Task: estimate the LDA result for Ti2Ta [Fd-3m] (remark: doubtful).
Answer: mean atomic volume 16 Å³/atom

Task: estimate the PBEsol result for Mg8Cu5AuGe2 [C2/m] (at 4 GPa).
Answer: mean atomic volume 15 Å³/atom

Q: What does PBEsol give for La2Mg2Sb2C [I4/mmm]?
A: The mean atomic volume is 24 Å³/atom.

Q: What does r2SCAN give for Cu6NbY2 [P6/mmm]?
A: The mean atomic volume is 16 Å³/atom.

Q: What does r2SCAN give for KAt [Fm-3m]?
A: The mean atomic volume is 48 Å³/atom.

In experiments on Ni4Ti3 (R-3), the volume is 13.03 Å³/atom (293 K, diffraction).
Task: estimate the r2SCAN result for Ni4Ti3 [I4/mmm].
Answer: mean atomic volume 13 Å³/atom

Q: What does HSE06 give for Ir2B3 [P63/mmc]?
A: The mean atomic volume is 10 Å³/atom.

Q: What does PET-OMat-S (machine-learned potential) give for BiSnNi2Au2 [Cmcm]?
A: The mean atomic volume is 19 Å³/atom.